Computed values

Task: estimate the PBEsol result for sodium metasilicate [No. 36].
Answer: volume 12.9 Å³/atom
Experiment gives Na2SiO3 (Cmc21) a volume of 12.58 Å³/atom (diffraction).